Crystal  Symmetry  System  Functional  Remark  V/N [Å³/atom]  experiment
RuRh4Ni5  P3m1  -  PET-OMat-S (machine-learned potential)  -  12.7  -
Rb2CsNbO4  I-4  -  MACE-MPA-0 (machine-learned potential)  -  26.0  -
monoclinic Ba3 Ir1 O6  #12  +2.4% biaxial strain in the (010) plane  HSE06 hybrid DFT  -  17.2  -
MnPt3Ni4  P4/mmm  -1% biaxial strain in the (001) plane  PET-OMat-S (machine-learned potential)  not the ground state  12.9  -
Zn2Hg2SSe3  P3m1  -  Stillinger-Weber (force field)  -  24.6  -
ZrMo2CrN4  P3m1  -  GGA-PBEsol  -  9.9  -
tetragonal Fe1 Mo1 Ti6  #139  +2.25% uniaxial strain along [001]  GGA-PBEsol  -  15.4  -
Bi2TeO6  Cmce  -1% biaxial strain in the (100) plane  GGA-PBEsol  -  13.2  -
antifluorite Mg2Ge  Fm-3m  +2% biaxial strain in the (111) plane  optB88-vdW  -  22.8  -
tetragonal Ba2 Ir1 O4  #139  +1% biaxial strain in the (001) plane  PET-OMat-S (machine-learned potential)  -  16.1  -
h-ZrRuP  -  +1% biaxial strain in the (11-20) plane  PET-OMAD-S (machine-learned potential)  -  15.1  -
monoclinic S6 Sr3 Te1  #12  -  r2SCAN meta-GGA  -  26.8  -
cubic Ga2 Se4 Zn1  #227  -  HSE06 hybrid DFT  -  22.0  -
monoclinic Ca1 In2 O6 Si1  #9  at 8 GPa  r2SCAN meta-GGA  -  12.2  -
TiMnCo6  P4/mmm  +0.5% biaxial strain in the (001) plane  GGA-PBEsol  -  10.5  -
trigonal Hf1 Se10 Sn4  #164  -  r2SCAN+D3(BJ)  -  26.1  -
MgZrIrAl  F-43m  -  DFT-LDA  -  16.0  -
tetragonal Ag1 Ba1 Zn6  #123  -  r2SCAN meta-GGA  -  20.5  -
rhombohedral As1 B1 Ga1 P1  #160  +1.2% biaxial strain in the (0001) plane  PET-MAD-S 1.6 (machine-learned potential)  -  17.2  -
monoclinic Nb6 V1  #12  -  PET-OMat-S (machine-learned potential)  -  17.7  -
trigonal Al3 Ni1 Ru1  #156  -  r2SCAN meta-GGA  -  14.5  -
tetragonal Cl2 Rb1  #139  -  AM05  -  35.6  -
tetragonal Al1 Cr1 Ga2 Rh4  #123  -  SevenNet-l3i5 (machine-learned potential)  -  13.9  -
tetragonal O5 P1 V1  #129  started as P4/n  PET-OMAD-S (machine-learned potential)  -  11.9  O5 P1 V1 (Pnma): volume 11.87 Å³/atom (diffraction)